Crystal & Space group & System & Theory & Remark & Result & experimental value \\
\hline
Pb3S2Br2 & C2/m & (110) surface, 8.0 Å film & MS-PBEl & doubtful: it includes the strain energy of another functional's geometry & E$_{surf}$ 0.16 J/m² & - \\
MoPt3 & P4/mmm & Re substituting for Mo, 1 in 9 & r2SCAN meta-GGA & - & mean density of states in a window of roughly ±0.4 eV centred on E$_{F}$ 0.767 states/eV per atom & - \\
BaCaPb$_{2}$Sn$_{4}$O$_{12}$ & P4/mmm & - & DFT-LDA & - & theoretical E$_{g}$ 0.90 eV & - \\
U3Si2C2 & I4/mmm & - & GGA-PBEsol & - & a-axis lattice constant 3.607 angstrom; unit-cell parameter c 16.51 angstrom & a = 3.574, c = 18.882 Å (single crystal, X-ray diffraction) \\